Calculated properties

Compound, Symmetry, Case, Theory, Result, measured
ordered CuInSe1.5S0.5, C2, -, HSE, calculated smallest direct gap 0.95 eV; theoretical density 5.41 g/cc; signed distance to the hull of all other phases (positive above) 3 meV/atom, "CuInSe1.5S0.5 (alloy, I-42d): band gap 1.1 eV (film, 295 K, optical transmission)"
Sc4SbS2, C2/m, -, "r²SCAN+rVV10, from the optical spectrum", Drude plasma frequency 2.43 eV, -
MnPt2Au, P4/mmm, -, "r²SCAN, with independent particles", film extinction coefficient at 248 nm 2.13; index of refraction of the film at 248 nm 1.46, -
CuAlTe2, I-42d, -, HSE, calculated smallest direct gap 2.27 eV, band gap 2.06 eV
SrGa2Se2S2, Fddd, -, the Bethe-Salpeter equation (on r²SCAN's bands), Bethe-Salpeter binding energy Eb of the first singlet exciton 0.253 eV; E(first non-dark singlet) − E(S1) 253 meV, -
bismuth scandium sulfide (BiSc3S6), P21/m, -, Boltzmann equation in r²SCAN+rVV10, relative coherence contribution to the lattice thermal conductivity at room temperature (dispersion-corrected r2SCAN) 20.6 %; max-to-min anisotropy ratio of the phonon thermal conductivity at room temperature from r²SCAN BTE calculations 2.44; smallest eigenvalue of the κL tensor at room temperature (r2SCAN-BTE) 1.14 W m⁻¹ K⁻¹; mean relative phonon linewidth at room temperature (dispersion-corrected r2SCAN) 2.7 %; mean κ_lat at room temperature obtained by solving the phonon Boltzmann equation with r2SCAN force constants 1.84 W m⁻¹ K⁻¹, -
barylite-1O (BaBe2Si2O7), -, -, DD-RSH-CAM with spin-orbit coupling, calculated lowest direct band-to-band transition energy minus band gap in DD-RSH-CAM 0.34 eV, -
InGe2SbTe5, P3m1, -, G0W0 from r²SCAN, G0W0/r2SCAN relative band narrowing at EF -5 %; G0W0 occupied bandwidth (r2SCAN starting point) 10.01 eV; G0W0 quasiparticle weight at the Fermi level (r2SCAN starting point) 0.727, -
Pd-In-Sn compound PdIn3Sn4, I4/mmm, -, r²SCAN+rVV10, volume per atom 24.1 Å³/atom, -
barium selenide (BaSe3), P-421m, -, DD-r²SCANH with spin-orbit coupling, calculated band-gap energy 2.10 eV, "band gap 1.6 eV (powder, optical absorption edge)"
InGeO3, P-31m, -, r²SCAN, formation energy from the elements -1.66 eV per atom, -
barium silver sulfide (Ba3Ag2S4), C2/m, -, r²SCAN+rVV10, formation energy from the elements -1.67 eV per atom, -
cadmium tin fluoride (CdSnF6), R-3, -, r²SCAN, total magnetic moment per atom 0.00 μB per atom, -
Sc3Se2S2, R-3m, spin-orbit: if heavy, r²SCAN, "electrical resistivity of a square nanowire 8 nm wide at room temperature (r2SCAN, with any SOC correction) 85.7 μΩ·cm", -
scandium nickel germanide (ScNi2Ge), P63/mmc, -, isotropic Eliashberg theory in r²SCAN, "superconducting critical temperature Tc (isotropic Migdal–Eliashberg, r2SCAN) 0.0 K", -
Co-In compound CoIn, P6/mmm, -, GGA-PBEsol, total magnetic moment per atom 0.00 μB per atom, -